First-principles data

Crystal & Space group & System & Theory & Result & expt. \\
\hline
TiSn2HfO8 & P-1 & - & BLYP & harmonic average of the effective mass of holes over crystal directions 1.853 m₀ & - \\
orthorhombic NbMoReWS₈ & Pmm2, No. 25 & -2% isotropic strain within the (010) plane & PBE+D3(BJ) & volume per atom 16.6 A^3/atom & - \\
orthorhombic CdZnSeTe & Pmm2, No. 25 & +1% isotropic strain within the (001) plane & HSE06@PBE & calculated lowest direct band-gap energy E_dir 1.529 eV & - \\
ZrS3 & P21/m & +2% biaxial strain in the (001) plane & r²SCAN+D3(BJ) & unit-cell parameter a 5.239 Å; b-axis lattice constant 3.706 Å; lattice parameter c 8.888 Å; density 3.636 g/cm3; mean nearest-neighbour (NN) spacing 2.340 Å; shortest center-to-vertex distance in the S coordination polyhedron 2.065 Å & ZrS3 (P21/m): a = 5.12, b = 3.62, c = 8.98 Å (powder X-ray diffraction, on the paper's own axes); unstrained ZrS3 (monoclinic, P21/m): density 3.66 g/cm³ (298 K) \\
YGaO3 & C2/m & - & DFT-PBE & calculated band gap Eg 3.21 eV & - \\
trigonal Ga₆PAs₅ & P3m1, No. 156 & - & PET-OMat-S (machine-learned potential) & modulus of rigidity (Hill average) 39.64 GPa; isotropic Young's modulus in the Voigt–Reuss–Hill (VRH) scheme 98.06 GPa; elastic stiffness c11 121.4 GPa; elastic stiffness c12 36.38 GPa; elastic stiffness c13 28.47 GPa; elastic stiffness c33 129.6 GPa & - \\
AgTe2Se & I4/mmm & - & DFT-r2SCAN & volume per atom 25.9 A^3/atom & - \\
orthorhombic strontium zirconium oxide & Amm2, No. 38 & - & DFT-PBEsol & calculated band gap Eg 3.34 eV & - \\